[DFT-HSE06] cubic RhPdCuAl (F4̄3m), ε_biax = +2% in the (111) plane: volume = 14 Å³/atom
[DFT-PBEsol] cubic ordered Mg₀.₇₅Cd₀.₂₅Te (P4̄3m), under an applied pressure of 2 GPa: volume = 32 Å³/atom
[DFT-HSE06] rhombohedral Ga₅N₄As (R3m): volume = 13 Å³/atom
[DFT-r2SCAN] L21 Co₂FeSi, ε_biax = +0.75% in the (001) plane: volume = 11 Å³/atom
[DFT-PBEsol] tetragonal aluminum thiophosphate (I4̄), ε_biax = -1% in the (001) plane: volume = 22 Å³/atom; vs experiment: unstrained AlPS4 (P222): volume 23.99 Å³/atom (diffraction)
[DFT-PBEsol] tetragonal MnFeCoNi (I4̄m2) (remark: doubtful): volume = 11 Å³/atom
[r2SCAN+D3(BJ)-ATM] tetragonal CaCu₂SiSe₄ (I4̄2m): volume = 23 Å³/atom
[DFT (LDA)] rhombohedral Sc₂In₂AlN₅ (R3̄m): volume = 11 Å³/atom